HSEsol run on Cu2BiTeBr3 [P3m1, trigonal] finished: formation energy = -0.47 eV/atom
r2SCAN+rVV10 run on Na2Te [Fm-3m] finished: density = 3.05 g/cm³, energy above competing phases = -200 meV/atom, cohesive energy = 2.70 eV/atom [measured: density = 2.9 g/cm³, cohesive energy = 2.52 eV per atom (heats of formation)]
G0W0@r2SCAN (with r2SCAN's spin-orbit coupling added) run on Hf2LuNaO6 [R3, rhombohedral] finished: theoretical least direct gap by G0W0 with spin-orbit coupling = 6.91 eV, theoretical excess of the least direct gap over the band gap by G0W0 with spin-orbit coupling = 0.02 eV
r2SCAN run on norsethite barium magnesium carbonate [R-3c, rhombohedral] finished: volume = 12.2 Å³/atom [measured: BaMg(CO3)2 (R32): volume = 12.19 Å³/atom (diffraction)]
r2SCAN+rVV10 run on AuCu2CsTe2 [C2/m, monoclinic] finished: bulk modulus = 37 GPa
r2SCAN run on BaMn3S4 [P2] finished: volume = 25.2 Å³/atom
r2SCAN+rVV10 run on GeSe2 [Fdd2] finished: shear modulus = 13 GPa, Young's modulus = 32 GPa [measured: GeSe2 (amorphous): shear modulus = 11 GPa, Young's modulus = 27.5 GPa]
r2SCAN+U run on V2NaO4 [Pnma, orthorhombic] finished: theoretical least direct gap = 0.67 eV
LDA run on Be2CuPt [Fm-3m, cubic] finished: formation energy = -0.48 eV/atom
r2SCAN+rVV10 run on Mn3Cu2Te4 [I-42m, tetragonal] finished: density = 5.77 g/cm³, energy above competing phases = 142 meV/atom, cohesive energy = 3.44 eV/atom
r2SCAN run on MnCsO2 [I-42d, tetragonal] finished: formation energy = -1.85 eV/atom
r2SCAN run on GaInZn3O6 [R3m, rhombohedral] finished: formation energy = -1.79 eV/atom
r2SCAN+U run on WMgF6 [R-3, rhombohedral] finished: formation energy = -3.14 eV/atom
PBE run on InPF6 [Fm-3m, cubic] finished: volume = 22.6 Å³/atom
r2SCAN run on Co4NaS5 [P-6m2, hexagonal] finished: formation energy = -0.57 eV/atom
r2SCAN+U run on vanadium(II) oxide [R-3m, rhombohedral] finished: magnetic moment = 0.00 μB/atom